Simulation summary

Calculations on CrMn2I6 (space group C2/m) with HSE06 yield a maximum local spin moment of 4.543 Bohr magnetons. With TM, we obtain for TaFePt2 (space group I4/mmm) (spins up-up-down) a net magnetic moment μ of 0.2 μB per atom. With TASK, we obtain for Pt2Zn4GaSi (space group P-6m2) a N(E) within ~0.2 eV of E_F of 0.127 states/eV per atom. Calculations on PtPd3Fe4 (space group I4/mmm) (no spin) with LDA yield a calculated electronic band gap of 0.0 eV. Calculations on Mg2NiGaO6 (space group R3) (+1% biaxial strain in the (0001) plane, other dimensions held) with GAM yield a net magnetic moment μ of 0.1 μB per atom. Calculations on BaMg2AsBi (space group Cm) (Cm order with 61% unlike pairs) with r²SCAN yield a direction-averaged hole mass m_h (harmonic mean) of 0.243 mₑ and an energy measured from that of the Cm ordering with an unlike-pair fraction of 50% of -9.113 meV/atom. Calculations on FeRh2Zn (space group P4/mmm) with PBEsol+DMFT yield a largest local d moment surviving at long times in the paramagnet of 2.898 Bohr magnetons and a largest instantaneous d-shell magnetic moment of 3.051 Bohr magnetons. With SevenNet-0 (machine-learned potential), we obtain for Hf3ZrNi4Ga2Sb2 (space group C2) (+2.4% uniaxial strain along [001]) an elastic strain energy of 3.942 meV/atom and a uniaxial stress σ (positive in tension) of 2.786 GPa. Calculations on Pb2HgZnSe4 (space group Pmmm) with PBEsol yield a heat of formation of -0.3 eV atom⁻¹. With MACE-MPA-0 (machine-learned potential), we obtain for Ni5PbGe (space group P4/mmm) a heat of formation of 0.0 eV atom⁻¹. With r2SCAN+D3(BJ), we obtain for C8H20AsLiO4 (space group C2/c) (at 6 GPa) (remark: doubtful: the result may have an error that comes from the set-up or the analysis) a maximum local spin moment of 0.866 Bohr magnetons. Calculations on Ru2Sn3Pb (space group Fmm2) with PBEsol yield a volume per atom of 20 Å3/atom. Calculations on CoAl3 (space group P6_3/mmc) with LDA yield a N(E) within ~0.2 eV of E_F of 0.197 states/eV per atom. Calculations on KSrAs (space group P4/nmm) (on the lattice of KSrSb) with HSE06+BSE yield a 50th-percentile optical transition energy of 2.575 eV. Calculations on C7H4Br2S (space group P2_1/m) with rVV10 (remark: without LO-TO splitting) yield a highest optical phonon frequency at Γ of 3108 cm⁻¹. With PET-MAD-S 1.6 (machine-learned potential), we obtain for Pd (space group Fm-3m) a volume per atom of 15 Å3/atom. Experiment gives it a volume of 14.75 Å³/atom (diffraction).